YAgSSe in Cmm2; r2SCAN; V/N 23.2 Å^3/atom
Ge1 Sn1 in No. 44; PBEsol; V/N 28.5 Å^3/atom
I4 Mn1 Rb2 in No. 139; r2SCAN; V/N 43.4 Å^3/atom
Ge1 Ru4 Zn2 Zr1 in No. 123; HSE06; V/N 14.2 Å^3/atom
F6 Sn1 Ti1 in No. 225; HSE06; V/N 19.5 Å^3/atom
Ag1 Cu1 Ti1 in No. 194; HSE06; V/N 15.1 Å^3/atom
Ba2 Hf1 N4 Zr1 in No. 82; MACE-MPA-0+D3(BJ) (machine-learned potential); V/N 18.9 Å^3/atom
Ag1 Al1 Pd1 Pt1 in No. 139; N12; V/N 15.0 Å^3/atom
Be2 Li1 Na1 P2 in No. 164; HSE06; V/N 15.4 Å^3/atom
SrMoO4 in I41/amd; r²SCAN+rVV10; V/N 16.5 Å^3/atom [expt.: SrMoO4 (I41/a): volume 14.71 Å³/atom (diffraction)]
Au2HgGeTe4 in I-42m, -1% uniaxial strain along [100]; HSE06; V/N 31.5 Å^3/atom
Hf1 Pt1 S8 Ti2 in No. 156; rVV10; V/N 20.4 Å^3/atom
SnGe7 in Pmm2; PET-OMat-S (machine-learned potential); V/N 25.4 Å^3/atom
Al2 Ga1 N4 Y1 in No. 25; PBEsol; V/N 12.3 Å^3/atom
L21 TaNi$_2$Ga; MS-B86bl; V/N 13.0 Å^3/atom [expt.: volume 13.05 Å³/atom (diffraction)]
Ag1 Al1 Au2 in No. 8; PBEsol (remark: doubtful: it relaxed to a cell whose proportions differ from the given one's by over 8%); V/N 16.3 Å^3/atom
Ta2O5 in C2/m; HSE06+D3(BJ); V/N 13.6 Å^3/atom [expt.: Ta2O5 (Pmmm): volume 12.73 Å³/atom (diffraction)]
PtF3 in R-3c; optPBE-vdW; V/N 13.8 Å^3/atom
Fe1 Pt5 in No. 65; HISS; V/N 14.8 Å^3/atom
Be2 Cd1 S4 Zn1 in No. 6; r2SCAN; V/N 18.0 Å^3/atom
C2 Mo1 N2 Ti3 in No. 99; SCAN; V/N 9.9 Å^3/atom
Ga4NP2As in Pmm2; OFR2; V/N 18.1 Å^3/atom
Y2S3 in Fddd; PBEsol; V/N 25.1 Å^3/atom [expt.: Y2S3 (P21/m): volume 23.57 Å³/atom (293 K, diffraction)]
C2 Ge3 Pb3 in No. 8; HSE06; V/N 21.8 Å^3/atom